Computed values

Q: What does PBEsol give for rhombohedral KO3Nb [R3m, #160]?
A: The atomic volume is 13 Å³/atom.
Experimentally, KO3Nb (P4mm) has a volume of 12.98 Å³/atom (diffraction).

Task: estimate the r2SCAN result for RuIrCuPt [P4mm].
Answer: atomic volume 14 Å³/atom

Q: What does PBEsol give for ZrPd2Si2 [I4/mmm]?
A: The atomic volume is 16 Å³/atom.

Task: estimate the optB88-vdW result for CsCl-type MgPd [Pm-3m, #221].
Answer: atomic volume 16 Å³/atom
Measurements on MgPd (Pm-3m) find a volume of 15.78 Å³/atom (diffraction).

Task: estimate the MACE-MPA-0 (machine-learned potential) result for NaCl-type NaBr (+1% [001] uniaxial strain).
Answer: atomic volume 28 Å³/atom
Measurements on unstrained NaBr (Fm-3m) find a volume of 26.64 Å³/atom (diffraction).

Q: What does vdW-DF2 give for 3R-WSe2?
A: The atomic volume is 24 Å³/atom.
Experimentally, WSe2 (P63/mmc) has a volume of 20.26 Å³/atom (diffraction).

Task: estimate the LAK result for galena (PbS) [Fm-3m, #225].
Answer: atomic volume 28 Å³/atom
In experiments on it, the volume is 25.86 Å³/atom (120 K, diffraction).

Q: What does GFN1-xTB (tight binding) give for Ni3Si [Pm-3m, #221] (under 3 GPa pressure)?
A: The atomic volume is 12 Å³/atom.

Task: estimate the PET-OMat-S (machine-learned potential) result for zinc-blende GaAs [F-43m] (at 1.5 GPa).
Answer: atomic volume 23 Å³/atom
Experiment gives GaAs (F-43m) at ambient pressure a volume of 22.59 Å³/atom (diffraction).

Task: estimate the PBEsol result for Al4SbAs3 [I-42m, #121].
Answer: atomic volume 24 Å³/atom

Q: What does PBEsol+D3 give for B1 KF (ε_biax = +2% in the (001) plane)?
A: The atomic volume is 19 Å³/atom.
Experimentally, unstrained KF (Fm-3m) has a volume of 19.11 Å³/atom (diffraction).

Q: What does PBEsol give for Ge?
A: The atomic volume is 23 Å³/atom.
In experiments on Ge (Fd-3m), the volume is 22.63 Å³/atom (298 K, diffraction).

Q: What does PET-MAD-S 1.6 (machine-learned potential) give for antifluorite Li2Te [Fm-3m]?
A: The atomic volume is 23 Å³/atom.
When Li2Te (Fm-3m) is measured, the volume is 22.93 Å³/atom (diffraction).

Q: What does r2SCAN give for Ni3Sn-type Ni3Zr?
A: The atomic volume is 13 Å³/atom.
When it is measured, the volume is 13.27 Å³/atom (diffraction).

Q: What does PBEsol give for hexagonal ReB2 (-0.5% [0001] uniaxial strain)?
A: The atomic volume is 9 Å³/atom.
In the lab, unstrained ReB2 (P63/mmc) shows a volume of 9.08 Å³/atom (diffraction).

Q: What does PET-OMAD-S (machine-learned potential) give for rock-salt ZrC [Fm-3m] (+2.25% biaxial strain in the (001) plane)?
A: The atomic volume is 13 Å³/atom.
Measurements on unstrained ZrC (Fm-3m) find a volume of 12.98 Å³/atom (298 K, diffraction).

Task: estimate the PBE result for WIr2Ag [P4/mmm, #123].
Answer: atomic volume 16 Å³/atom

Q: What does PET-OMAD-S (machine-learned potential) give for Pb2NH [R-3m]?
A: The atomic volume is 17 Å³/atom.

Task: estimate the LDA result for Ge2O [P-3m1].
Answer: atomic volume 14 Å³/atom

Task: estimate the EAM (force field) result for ZrWAl6 [P4/mmm, #123] (remark: doubtful: it relaxed to a cell whose proportions differ from the given one's by over 8%).
Answer: atomic volume 18 Å³/atom

Q: What does PBE give for AlSb (-1.5% [001] uniaxial strain)?
A: The atomic volume is 30 Å³/atom.
In experiments on unstrained AlSb (F-43m), the volume is 28.86 Å³/atom (diffraction).

Q: What does RPBE give for Al [Fm-3m] (-0.5% biaxial strain in the (110) plane) (remark: doubtful: the k-mesh, or the interpolation on it, may be too coarse)?
A: The atomic volume is 17 Å³/atom.
Measurements on unstrained Al (Fm-3m) find a volume of 16.60 Å³/atom (diffraction).

Task: estimate the GFN1-xTB (tight binding) result for Al4P3As [P-4m2, #115].
Answer: atomic volume 21 Å³/atom

Q: What does MEAM (force field) give for Pt (under 6 GPa pressure)?
A: The atomic volume is 15 Å³/atom.
As measured, Pt (Fm-3m) at ambient pressure has a volume of 15.08 Å³/atom (diffraction).

Q: What does PBEsol give for Ga3Pt [Pm-3n, #223]?
A: The atomic volume is 16 Å³/atom.

Q: What does PBEsol give for CrB-type NbB [Cmcm] (+0.5% uniaxial strain along [010])?
A: The atomic volume is 11 Å³/atom.
As measured, unstrained NbB (Cmcm) has a volume of 11.39 Å³/atom (diffraction).

Q: What does PET-MAD-S 1.6 (machine-learned potential) give for MnP-type IrSi (remark: doubtful: it relaxed to a cell whose proportions differ from the given one's by over 8%)?
A: The atomic volume is 14 Å³/atom.
As measured, IrSi (Pnma) has a volume of 13.99 Å³/atom (diffraction).

Task: estimate the PET-MAD-S 1.6 (machine-learned potential) result for Ruddlesden-Popper Sr2TiO4 [I4/mmm, #139] (ε_biax = -2% in the (001) plane).
Answer: atomic volume 13 Å³/atom
In experiments on unstrained Sr2TiO4 (I4/mmm), the volume is 13.58 Å³/atom (diffraction).

Task: estimate the PBE result for alpha-Sn [Fd-3m, #227] (under 2 GPa pressure).
Answer: atomic volume 35 Å³/atom
When Sn (Fd-3m) at ambient pressure is measured, the volume is 34.19 Å³/atom (diffraction).

Task: estimate the optB86b-vdW result for rock-salt YAs [Fm-3m, #225] (ε_biax = -4.5% in the (001) plane).
Answer: atomic volume 22 Å³/atom
In the lab, unstrained YAs (Fm-3m) shows a volume of 24.21 Å³/atom (diffraction).

Q: What does PW91 give for WNb [Pm-3m, #221]?
A: The atomic volume is 17 Å³/atom.

Task: estimate the WC result for zinc-blende InP [F-43m] (-0.75% biaxial strain in the (111) plane).
Answer: atomic volume 26 Å³/atom
In the lab, unstrained InP (F-43m) shows a volume of 25.27 Å³/atom (diffraction).